{"formula": "Sc₃InAl₂N₆", "sg": "P4mm, tetragonal", "xc": "DFT-PBE", "lattice constant a [Å]": 3.153, "lattice constant c [Å]": 13.17, "density [g/cm³]": 4.916, "mean distance to the nearest neighbour [Å]": 2.095, "shortest distance from N to its first shell of neighbours [Å]": 2.043, "longest distance from N to its first shell of neighbours [Å]": 2.476}
{"formula": "alpha-sodium aluminate", "sg": "R3̄m, rhombohedral", "case": "+2.4% (0001) biaxial strain", "xc": "PBE+D3", "hole mass (harmonic mean over directions) [m_e]": 2.093, "energy relative to the unstrained cell [meV/atom]": 12.91, "mean in-plane stress, positive in tension [GPa]": 8.625}
{"formula": "Fe5Co4Ni", "sg": "P4/mmm", "experimental value": "Fe5Co4Ni (alloy, Im-3m): saturation moment per atom 2.126 μB (300 K, VSM saturation at room temperature)", "xc": "DFT-PBEsol", "net magnetic moment [μB/atom]": 2.12}
{"formula": "LuGa₂AlS₆", "sg": "R3, rhombohedral", "xc": "DFT (LDA)", "hole mass (harmonic mean over directions) [m_e]": 1.040}
{"formula": "LaAu2Si2", "sg": "I4/mmm", "case": "-1.5% biaxial strain in the (001) plane", "xc": "MS2", "density of states within about 0.2 eV of the Fermi level [states/eV per atom]": 0.249}
{"formula": "TaW₄Mo₃", "sg": "Cmmm, orthorhombic", "xc": "DFT (r2SCAN)", "longest distance from Mo to its first shell of neighbours [Å]": 2.794}
{"formula": "Pb₄Sn₃S₅Se₂", "sg": "R3m, rhombohedral", "case": "-2% (0001) biaxial strain", "xc": "PET-MAD-S 1.6 (machine-learned potential)", "energy relative to the unstrained cell [meV/atom]": 4.571, "mean in-plane stress, positive in tension [GPa]": -1.361}
{"formula": "ordered Cs₀.₅Rb₀.₅ScSe₂", "sg": "C2/m, monoclinic", "xc": "PBE0", "computed smallest direct gap [eV]": 3.163}